Calculated properties

MACE-MPA-0 (machine-learned potential) predicts that CuAg$_2$Co$_5$ (P3m1) (-1.5% isotropic strain within the (0001) plane) has an E(ε) − E(0) of 6.554 meV per atom and a direction-averaged in-plane stress σ$_{ip}$ (positive for tension) of -5.578 GPa.
DFT-PBE gives ErLaPAs (R3m) (under uniaxial strain of +1.5% in the [0001] direction) a magnetic moment per atom of 0.71 μ_B/atom.
SCAN gives FeBi$_2$ScO$_6$ (R3) (under uniaxial strain of -0.75% in the [0001] direction) (remark: not the ground state) a magnetic moment per atom of 0.50 μ_B/atom.
DFT-PBE predicts that fcc Ni (alternating spin-up and spin-down (001) planes) has a mass density of 9.006 g/cc and an average nearest-neighbor distance of 2.482 Å. Experimentally, Ni (fcc, Fm-3m) has a density of 8.9 g/cm³ (298 K).
DFT-PBE predicts that Ni$_6$FeMn (P4/mmm) (+1.5% (100) biaxial strain, out-of-plane dimension fixed) has an average nearest-neighbor distance of 2.517 Å, a shortest Mn–neighbor distance in the first coordination shell of 2.535 Å and a maximum distance from Mn to its first-shell neighbors of 2.575 Å.
Stillinger-Weber (force field) predicts that Zn$_2$SSe (P3m1) (+3% (0001) biaxial strain, out-of-plane dimension fixed) has an E(ε) − E(0) of 20.81 meV per atom and a direction-averaged in-plane stress σ$_{ip}$ (positive for tension) of 4.965 GPa.
optB88-vdW predicts that Ir$_2$MoTa (P4/mmm) has an electronic DOS in a window of about ±0.2 eV centered on the Fermi energy of 0.712 states/eV per atom and a mean Fermi velocity ⟨v$_F$⟩ of 5.717 10⁵ m/s.
PET-MAD-S 1.6+D3(BJ) (machine-learned potential) gives LiSbS$_2$ (C2/c) a total energy with respect to the P$\bar{3}$m1 structure of -66.96 meV per atom.
PBE+D3(BJ) gives α-ZrNBr an atomic volume of 21.4 Å3/atom. In the lab, it shows a volume of 21.37 Å³/atom (diffraction).
PET-OMat-S (machine-learned potential) predicts that CdZnO2 (Pmc21) (+0.5% uniaxial strain along [100]) has an atomic volume of 14.6 Å3/atom.
DFT-PBE gives Au$_3$Ni$_5$ (I4/mmm) (-3% isotropic strain within the (110) plane) a magnetic moment per atom of 0.28 μ_B/atom.
DFT-PBEsol predicts that Fe3Ni2 (Fmmm) has an electronic DOS in a window of about ±0.2 eV centered on the Fermi energy of 0.994 states/eV per atom, a spin polarization P close to the Fermi level of -18.03 % and a largest single-site spin moment (m$_{max}$) of 2.414 Bohr magnetons. In experiments on Fe0.6Ni0.4 (alloy, Fm-3m), the ordered moment is 2.44 μB (polycrystal, for Fe, 298 K, disordered, neutron scattering).